Calculated properties

According to r2SCAN meta-GGA, BaPr4Ni5 [Cmcm] has a volume of 24.4 Å³/atom.

At the r2SCAN meta-GGA level, Zr2CuGe4 [Cmcm, orthorhombic] shows a volume of 17.2 Å³/atom.

At the DFT (PBE) level, CsCl-type ThBi shows a volume of 30.7 Å³/atom.

According to r2SCAN+rVV10, Ba3Ir4Sn4 [I-43m, cubic] has a volume of 25.1 Å³/atom.

At the r2SCAN meta-GGA level, Hf2GaN [P63/mmc] shows a volume of 15.4 Å³/atom.

At the r2SCAN meta-GGA level, Ba2PdH [Fd-3m, cubic] shows a volume of 30.4 Å³/atom.

According to r2SCAN+rVV10, rhenium selenide sulfide (ReSeS) [F-43m, cubic] has a volume of 18.7 Å³/atom.

At the r2SCAN meta-GGA level, AcPtP [P213] shows a volume of 23.0 Å³/atom.

At the DFT (PBE) level, LaRu2B2 [Fddd] shows a volume of 15.2 Å³/atom.

According to r2SCAN+rVV10, Ga4AlAs5 [Cmc21, orthorhombic] has a volume of 22.5 Å³/atom.

According to DFT (PBE), β-nickel diarsenide has a volume of 16.7 Å³/atom. Measurements on NiAs2 (Pnnm) find a volume of 16.29 Å³/atom (diffraction).

At the DFT (PBE) level, YZrAs [P4/nmm, tetragonal] shows a volume of 22.4 Å³/atom.